In experiments on BaNbO3 (Pm-3m), the volume is 13.18 Å³/atom (diffraction). According to DFT-r2SCAN, cubic perovskite BaNbO3 [Pm-3m] has a V/N of 13.8 Å^3/atom.

At the DFT-PBEsol level, Ag2MnSiS4 [I-42m, #121] (spins parallel) shows a V/N of 20.5 Å^3/atom.

When unstrained Sr2TiO4 (I4/mmm) is measured, the volume is 13.58 Å³/atom (diffraction). According to CHGNet 0.3.0 (machine-learned potential), layered perovskite strontium orthotitanate (+1% biaxial strain in the (001) plane) has a V/N of 14.1 Å^3/atom.

According to rev-vdW-DF2, WSnSSe3 [Cm, #8] has a V/N of 24.0 Å^3/atom.

According to PET-MAD-S 1.6 (machine-learned potential), ZrTiMo2Si2 [Pmn21] has a V/N of 16.1 Å^3/atom.

At the DFT (LDA) level, Ca2Ag5Al2 [P4/mmm, #123] shows a V/N of 19.2 Å^3/atom.

At the DFT-r2SCAN level, FeSi-type cobalt monogermanide (-0.75% biaxial strain in the (111) plane) shows a V/N of 11.9 Å^3/atom.

In the lab, unstrained ReSTe (F-43m) shows a volume of 21.19 Å³/atom (diffraction). According to PET-OMat-S (machine-learned potential), ReSTe [F-43m] (+3% biaxial strain in the (111) plane) has a V/N of 22.7 Å^3/atom.

At the MACE-MPA-0 (machine-learned potential) level, In7PAs6 [R3m, #160] shows a V/N of 29.2 Å^3/atom.

At the MACE-MPA-0 (machine-learned potential) level, Rb6O2ClBr [Cmmm] shows a V/N of 33.3 Å^3/atom.

In the lab, Co2B (I4/mcm) at ambient pressure shows a volume of 8.85 Å³/atom (diffraction). At the DFT-HSE06 level, dicobalt boride [I4/mcm, #140] (at 5 GPa) shows a V/N of 8.5 Å^3/atom.

At the GFN1-xTB (tight binding) level, Si2Ge3 [R3m, #160] (at 3 GPa) shows a V/N of 22.6 Å^3/atom.

According to DFT-r2SCAN, In5N2Sb3 [Imm2] (at 1 GPa) has a V/N of 23.2 Å^3/atom.

At the GAM level, ZrFePt4 [F-43m, #216] shows a V/N of 17.2 Å^3/atom.

At the DFT-HSE06 level, Pb2ScBiO6 [R-3, #148] shows a V/N of 14.1 Å^3/atom.

At the DFT-r2SCAN level, Ag2CuAsO4 [P1, #1] shows a V/N of 13.5 Å^3/atom.

According to DFT-HSE06, BaSb7O9 [P4/mmm, #123] has a V/N of 16.1 Å^3/atom.

At the DFT-HSE06 level, SrCaS2O8 [R-3] shows a V/N of 13.1 Å^3/atom.

According to DFT-PBEsol, Ta3WS6 [R3, #146] (+2.4% uniaxial strain along [11-20]) has a V/N of 17.2 Å^3/atom.

According to BEEF-vdW, In3Ga4P3Sb4 [R3m, #160] (+2.25% uniaxial strain along [0001]) has a V/N of 29.4 Å^3/atom.

According to DFT-PBEsol, NpAlGa [P63/mmc, #194] has a V/N of 17.9 Å^3/atom.

According to DFT-r2SCAN, SbGa3Se4Te2 [Cm] has a V/N of 29.9 Å^3/atom.

Measurements on unstrained La2WO6 (Pmn21) find a volume of 15.04 Å³/atom (298 K, diffraction). According to optB88-vdW, La2WO6 [Pmn21, #31] (-1.5% biaxial strain in the (001) plane) has a V/N of 15.0 Å^3/atom.

According to rVV10, Pd2Se3 [R-3m, #166] (at 3 GPa) has a V/N of 19.6 Å^3/atom.

Experiment gives unstrained VSe (P63/mmc) a volume of 16.59 Å³/atom (diffraction). According to MACE-MPA-0 (machine-learned potential), vanadium monoselenide [Cmcm, #63] (+1.5% uniaxial strain along [010]) (remark: doubtful: it relaxed to a cell whose proportions differ from the given one's by over 8%) has a V/N of 17.9 Å^3/atom.

Experiment gives unstrained CuCNS (Pbca) a volume of 16.53 Å³/atom (diffraction). At the DFT-PBEsol level, CuCNS [P63mc] (-3% uniaxial strain along [11-20]) shows a V/N of 16.5 Å^3/atom.

At the DFT (LDA) level, CuAl3As2Se2 [P-4m2] shows a V/N of 21.6 Å^3/atom.

At the DFT-r2SCAN level, Ba3La6CoCu2 [P-31m, #162] shows a V/N of 39.0 Å^3/atom.

At the DFT-PBEsol level, YSc2Ge4 [Immm, #71] shows a V/N of 19.4 Å^3/atom.

At the DFT-r2SCAN level, Hf4ZnIn3 [I4/mmm, #139] shows a V/N of 20.4 Å^3/atom.

According to DFT-PBEsol, BaPbCoGe2 [I4mm] has a V/N of 21.8 Å^3/atom.

At the DFT-r2SCAN level, Ga5AlN2As4 [Cm, #8] shows a V/N of 18.4 Å^3/atom.